When W3MoSe4Te4 (space group Pmm2) (-1% uniaxial strain along [001]) is calculated with PBE+D3(BJ), the volume is 22.1 Å³ per atom. When Ni3Zn (space group Pm-3m) is calculated with WC, the total magnetic moment per atom is 0.31 μB per atom. We ran SevenNet-0 (machine-learned potential) on RbAgF3 (space group Pm-3m) (initialized in the I4/mcm phase) and found that its bulk modulus B is 42 GPa. We ran SevenNet-l3i5 (machine-learned potential) on TiO2 (space group Fd-3m) and found that its volume is 24.8 Å³ per atom. In experiments on TiO2 (P42/mnm), the volume is 10.39 Å³/atom (300 K, diffraction).